* Cr3Si [Fm-3m]: DFT-r2SCAN (remark: doubtful) density of states within about 0.2 eV of the Fermi energy 0.441 states/eV per atom, mean carrier speed at the Fermi energy 3.008 10⁵ m/s, DOS spin polarization near EF -95.88 %, maximum site-projected spin moment 1.814 μB
* AuAl, (001) film, about 12 Å thick, with Sn for the outermost Al: DFT-PBEsol mean nearest-neighbour distance 2.598 Å, out-of-plane distance between the outermost atoms 11.98 Å, distance from a substituted site to the nearest host atom in the film 2.816 Å
* Al₄SbPAs₂ [Pm], neutral Li interstitial defect (Liᵢ), calculated in a cell of 32 atoms: DFT (LDA) calculated largest spacing between adjacent energy levels near the Fermi level 0.524 eV, calculated HOMO-LUMO gap 0.000 eV
* GaAl₃As₂SbP [Pm], Zn substituting for Ga (Zn_Ga), 1 out of 4: MACE-MPA-0 (machine-learned potential) energy of substitution 0.35 eV
* InGaSSe [R3m], atomically thin sheet, 2 ML: HSE06@PBE calculated Eg 1.91 eV
* AuAg [R3̄m]: vdW-DF formation energy from the elements -0.04 eV per atom [experiment: Ag0.5Au0.5 (alloy, Fm-3m): formation enthalpy = -0.95 kcal/mol (solid solution)]
* WMo₃Se₄Te₄ [Pm], As substituting for Te (As_Te) (site 4 of 4), dopant: As, 12.5%: vdW-DF-cx (remark: doubtful) total magnetization of the cell 0.226 μB, maximum site-projected spin moment 0.042 μB
* InAs, thin (110)-oriented layer, around 9 angstroms thick, outermost arsenic swapped out for antimony: DFT-PBEsol E_vac − E_VBM 4.47 eV
* Ga₅Al₃As₈ [P3m1], neutral Ga vacancy defect (Vac_Ga) (site 3 of 5), 48-site supercell, all Δμ = 0 relative to the elemental phases: DFT-PBE (remark: doubtful) formation energy E_f 3.32 eV
* chalcopyrite CdGeAs₂ (110), t_film = 16.8 Å: DFT-PBEsol calculated Eg 0.52 eV [experiment: bulk CdGeAs2 (chalcopyrite, I-42d): band gap = 0.53 eV (298 K)]
* alpha-SnSe, atomically thin sheet, 3 ML: HSE06@PBE calculated direct band gap 1.347 eV [experiment: bulk SnSe (Pnma): smallest direct gap = 1.3 eV]
* Sc2Pb [P63/mmc], (10-10) surface, 8.9 Å film: SevenNet-0 (machine-learned potential) E_surf 1.06 J/m²
* GeSb₂S₂Te₂ [R3m]: rSCAN (remark: doubtful: it includes the strain energy of another functional's geometry) formation energy from the elements -0.14 eV per atom
* NbW₃ [P4/mmm]: DFT-r2SCAN density of states within about 0.4 eV of the Fermi energy 0.394 states/eV per atom
* layered hexagonal AlN (0001) [P6₃/mmc], t_film = 10.4 Å: HSE06@PBE calculated direct band gap 4.575 eV [experiment: AlN (F-43m): smallest direct gap = 5.93 eV (film, spectroscopic ellipsometry)]
* RhGe [Pnma]: DFT-r2SCAN calculated Eg 0.00 eV [experiment: band gap = 0 eV (a metal, no gap)]
* Al₄TaNb₃O₁₆ [Immm]: MACE-MPA-0 (machine-learned potential) transverse elastic wave velocity in the polycrystal 4.388 km s⁻¹, Debye temperature derived from elastic moduli 661.0 K
* PdAu (101̄0) [R3̄m], t_film = 5.7 Å: revPBE work function φ 4.98 eV
* NbSn2S6 [P-3m1], Se substituting for S (site 1 of 3), 1 in 24: DFT-r2SCAN density of states within about 0.4 eV of the Fermi energy 0.249 states/eV per atom
* Sc₃In₂N₅ [C2/m]: DFT-PBEsol formation energy from the elements -1.16 eV per atom
* CoNi₂S₄ [I4₁/amd], neutral C interstitial defect (Cᵢ), calculated in a cell of 28 atoms: DFT (LDA) density of states within about 0.4 eV of the Fermi energy 0.564 states/eV per atom
* CuSnO2 [P4mm], Li substituting for Cu, 1 in 8: optB88-vdW (remark: doubtful) density of states within about 0.4 eV of the Fermi energy 0.422 states/eV per atom
* Ba₃SrS₆ [Imm2]: DFT-PBEsol cell volume per atom 26.6 Å³/atom
* MoSi3C4 [P3m1], neutral Mo vacancy, 32-atom cell, from the pure elements: DFT-r2SCAN formation energy E_f 2.38 eV